Na3Mg2P5O16 (P2/c): theory against experiment

Volume: expt.: 12.68 Å³/atom (diffraction) | calculated: r2SCAN meta-GGA 12.68 Å³/atom